Computed values

## CeRuN2H in P4/mmm
r2SCAN results
atomic volume: 10.9 A^3/atom

## SrLaTe2 in P4/nmm
PBE results
mass per unit volume: 5.61 g/cm³
formation energy ΔE_cp relative to the most competing phases: 20 meV per atom
E_coh per atom: 4.32 eV/atom
N(E_F): 0.37 per eV per atom

## Mn2Rh4SnSb in R-3m, No. 166
r2SCAN results
current spin polarization: 83 %
lowest Drude plasma frequency in any crystal direction: 4.10 eV
maximum plasma frequency over all directions: 4.74 eV
ρλ product: 16.6 10⁻¹⁶ Ω m²
resistivity times electron mean free path along the axis where the product is smallest: 15.2 10⁻¹⁶ Ω m²
highest ρλ among the transport axes: 20.2 10⁻¹⁶ Ω m²

## RbGeH3 in P21/m
r2SCAN results
optical dielectric constant calculated with r2SCAN: 3.29

## CaOs2Al2B in P4/mmm, No. 123
r2SCAN+rVV10 results
atomic volume: 16.2 A^3/atom

## BaNi2Si in P6_3/mmc, No. 194
PBEsol results
enthalpy of formation: -0.46 eV/atom

## Zn5Se4I2 in P-4m2, No. 115
HSE06 with spin-orbit coupling results
calculated electronic band gap: 2.39 eV

## Y2S3 in Pnma
r2SCAN results
atomic volume: 21.6 A^3/atom
experiment: Y2S3 (P21/m): volume 23.57 Å³/atom (293 K, diffraction)

## PtCu in P6_3/mmc, No. 194
phonons alone in PBEsol, at 300 K results
electron λ_mfp(300 K): 23.4 nm

## Li2YIn in Fm-3m, No. 225
r2SCAN results
calculated electronic band gap: 0.00 eV

## Ac2ZnGeO6 in Fm-3m, No. 225
HSE06 results
calculated electronic band gap: 4.64 eV

## Cs3ZnI5 in I4/mcm, No. 140
r2SCAN+rVV10 results
calculated electronic band gap: 3.76 eV
experiment: Cs3ZnI5 (zero-dimensional halide with isolated ZnI4 tetrahedra, Pnma): optical gap 4.33 eV (diffuse reflectance)